Computed values

Within HSE06@PBE, SnPtS<sub>4</sub> (C2/m) (+3% biaxial strain in the (001) plane, other dimensions held) is found to have a calculated E<sub>g</sub> of 1.30 eV. Within GGA-PBEsol, PdPt<sub>5</sub>Ge<sub>3</sub> (Amm2) (+3.6% shear strain between [100] and [001]) is found to have a calculated E<sub>g</sub> of 0.00 eV. Within PBE0, CdHg4Se5 (Imm2) is found to have a calculated E<sub>g</sub> of 0.58 eV. Within SCAN, KNbO3 (Amm2) (-2% uniaxial strain along [100]) is found to have a calculated E<sub>g</sub> of 2.86 eV. Within HSE06@PBE, Ga<sub>3</sub>PAs<sub>2</sub> (Imm2) is found to have a calculated E<sub>g</sub> of 1.76 eV. Experimentally, SiC (4H polytype, P63mc) at ambient pressure has a band gap of 3.26 eV. Within PBE+D3, SiC (P3m1) (at 1.5 GPa) is found to have a calculated E<sub>g</sub> of 1.74 eV. Within PBE+U, cubic perovskite lead titanium oxide is found to have a calculated E<sub>g</sub> of 2.06 eV. Within rev-vdW-DF2, Al<sub>2</sub>B<sub>2</sub>N<sub>3</sub>P (Pmm2) is found to have a calculated E<sub>g</sub> of 1.17 eV.